Simulation summary

Crystal, Space group, Case, Theory, Remark, Result, measured
CaSrAl7Ge, "P4mm, tetragonal", -, DFT-PBEsol, doubtful, electronic DOS in a window of about ±0.2 eV centered on the Fermi energy 0.357 states/eV per atom, -
Ru4Ir, "Cm, monoclinic", -, MACE-MPA-0 (machine-learned potential), -, atomic volume 14.0 Å^3/atom, -
WMoSe3Te, "P3m1, trigonal", -2.4% biaxial strain in the (0001) plane, r²SCAN+D3(BJ), -, atomic volume 20.9 Å^3/atom, -
Zn2Hg2Se3Te, Pm, at 6 GPa, PET-MAD-S 1.6+D3(BJ) (machine-learned potential), -, atomic volume 24.4 Å^3/atom, -
CeAlSn, "I41md, tetragonal", -2.4% biaxial strain in the (001) plane, DFT-PBEsol, -, total magnetic moment per atom 0.32 μB/atom, -
Zr2SSe3, "P3m1, trigonal", -, GFN1-xTB (tight binding), doubtful: it relaxed to a cell whose proportions differ from the given one's by over 8%, second-order elastic constant C33 55.53 GPa; second-order elastic constant C44 7.77 GPa, -
TaWSe4, "P-3m1, trigonal", +0.5% biaxial strain in the (0001) plane, r²SCAN+D3(BJ), -, atomic volume 21.5 Å^3/atom, -
MoFe2Al, "I4/mmm, tetragonal", +0.75% biaxial strain in the (001) plane, DFT-PBEsol, -, electronic DOS in a window of about ±0.4 eV centered on the Fermi energy 0.690 states/eV per atom; maximum atom-resolved spin moment 1.029 μB; energy relative to the unstrained structure 1.393 meV/atom; direction-averaged in-plane stress σip (positive for tension) 2.815 GPa, -
Tm3CoGa8Ge2, Pmmm, -, DFT-PBE, -, lattice parameter a 4.034 Å; cell parameter along the b axis 4.230 Å; lattice parameter c 15.47 Å, -
Ge3C, P-4m2, -, GFN1-xTB (tight binding), -, lowest optical phonon frequency at Γ (imaginary shown as negative) 78.41 cm-1, -
glaserite-type Na2BaMgP2O8, "P-3m1, trigonal", -, DFT-PBEsol, -, lattice parameter a 5.323 Å; lattice parameter c 6.927 Å; D_calc 3.884 g cm⁻³; mean nearest-neighbour distance 1.781 Å, "a = 5.305, c = 6.986 Å (X-ray diffraction)"
theta-TaN, P-6m2, +0.8% uniaxial strain along [1-100], DFT-PBEsol, -, atomic volume 10.7 Å^3/atom, unstrained TaN (P-6m2): volume = 10.78 Å³/atom (diffraction)